HfWS4 (P-4m2); WC; density of electronic states g(E) within roughly 0.2 eV on either side of the Fermi level: 0.696 states/eV per atom
AlGaSbAs (Cm); DFT (r2SCAN); mean Sb-site bond distance (CN = 4): 2.620 Å
InAlPAs (R3m); GFN1-xTB (tight binding); atomic volume: 23.6 A^3/atom
Al3In2Sc3N8 (Cm); PET-OMat-S (machine-learned potential); lowest Γ-point phonon frequency excluding acoustic modes (imaginary reported as negative): -182.9 cm-1
PtTi3Si4 (Amm2); DFT (r2SCAN); computed band gap: 0.00 eV
beta-quartz germanium dioxide (P6222); DFT (r2SCAN); E_form: -1.71 eV/atom [observed: GeO2 (P3121): formation enthalpy -550 kJ/mol (298 K, thermochemical tables)]
SnAuHo (F-43m), +1% (001) biaxial strain; MACE-MPA-0 (machine-learned potential); ΔE vs. the undeformed cell: 2.134 meV per atom; half-trace of the in-plane stress tensor (compression negative): 1.355 GPa
TiWN2 (P4/mmm); LAK (remark: doubtful); average band velocity magnitude at EF: 6.458 10⁵ m/s